Simulation summary

Rb$_4$HgNi$_3$F$_{12}$ in R$\bar{3}$m by PBE+U -> volume 17 Å^3/atom
Fe$_2$CoNi in P4/mmm by PBE -> volume 12 Å^3/atom
InGaAlN$_3$ in P2$_1$ by PBE -> volume 13 Å^3/atom
rock-salt indium nitride, under 6 GPa pressure by SevenNet-0 (machine-learned potential) -> volume 13 Å^3/atom [expt.: InN (P63mc) at ambient pressure: volume 15.39 Å³/atom (diffraction)]
GeSi$_2$O$_6$ in C2, (100)-plane biaxial strain: +0.8% by PET-OMAD-S (machine-learned potential) -> volume 13 Å^3/atom
manganese(III) phosphate (MnPO$_4$) in Cmcm, (001)-plane biaxial strain: +1% by PBE -> volume 11 Å^3/atom
Mn2Fe2CoNi3 in P4mm, +1.5% biaxial strain in the (001) plane by MEAM (force field) -> volume 12 Å^3/atom
Nb$_3$GeO$_8$ in P4/mmm by PBE -> volume 11 Å^3/atom
SiGe in Cm, +1.5% uniaxial strain along [100] by PET-OMat-S (machine-learned potential) -> volume 24 Å^3/atom
WMoO4 in Cmmm, -0.75% uniaxial strain along [010] by PBE -> volume 11 Å^3/atom
HfTiSe$_4$ in P2$_1$/c, under 6 GPa pressure by r2SCAN -> volume 22 Å^3/atom
W3MoSe8 in Imm2, -0.5% biaxial strain in the (001) plane by PBE+D3(BJ) -> volume 20 Å^3/atom
ferroelectric lithium tantalate in R3c by PBEsol -> volume 10 Å^3/atom [expt.: volume 10.56 Å³/atom (diffraction)]
HoVPd in P$\bar{6}$2m by PBE -> volume 20 Å^3/atom
AgInAsCl in P3m1, (0001)-plane biaxial strain: +2% by r2SCAN+rVV10 -> volume 28 Å^3/atom
Ge3C in P63mc, +2.25% biaxial strain in the (0001) plane by GFN1-xTB (tight binding) -> volume 19 Å^3/atom
kesterite CZTSe in I$\bar{4}$, uniaxial strain ∥ [001]: -1.5% by PET-OMAD-S (machine-learned potential) -> volume 23 Å^3/atom [expt.: unstrained Cu2ZnSnSe4 (I-42m): volume 22.93 Å³/atom (diffraction)]
InGaAlSb$_3$ in P3m1 by PET-OMat-S (machine-learned potential) -> volume 32 Å^3/atom
Ti3PtSi4 in Pm, -0.8% biaxial strain in the (001) plane by PBEsol -> volume 14 Å^3/atom
C14 TiZn$_2$ by PET-OMat-S (machine-learned potential) -> volume 15 Å^3/atom [expt.: volume 15.19 Å³/atom (diffraction)]
YPb$_2$TaO$_6$ in Amm2 by PBE -> volume 16 Å^3/atom
alpha-lead(II) oxide in P4/nmm by PBE+D3 -> volume 21 Å^3/atom [expt.: volume 19.67 Å³/atom (182 K, diffraction)]
Fe14CoNi in Cmmm, -1% biaxial strain in the (001) plane by SevenNet-0 (machine-learned potential) -> volume 12 Å^3/atom
SnGeSi2O8 in Imm2, +1% uniaxial strain along [010] by PBEsol -> volume 9 Å^3/atom
HgCdTe2 in R3m by rev-vdW-DF2 -> volume 37 Å^3/atom
aluminum phosphate (AlPO$_4$) in P$\bar{4}$2$_1$m by SevenNet-0 (machine-learned potential) -> volume 8 Å^3/atom [expt.: AlPO4 (P3121): volume 12.86 Å³/atom (diffraction)]
Cu$_2$CoCrO$_4$ in C2/m by PBE+U -> volume 10 Å^3/atom
InAlP2 in P-4m2, -1% biaxial strain in the (001) plane by PW91 -> volume 23 Å^3/atom
CoNi$_3$ in R$\bar{3}$m, (0001)-plane biaxial strain: -1.5% by PBEsol -> volume 10 Å^3/atom
Ti$_2$NbVSi$_8$ in C222 by PBE -> volume 14 Å^3/atom
CaSrHf2O6 in Amm2 by SevenNet-l3i5 (machine-learned potential) -> volume 14 Å^3/atom
InAl$_3$N$_4$ in P3m1 by PET-MAD-S 1.6 (machine-learned potential) -> volume 12 Å^3/atom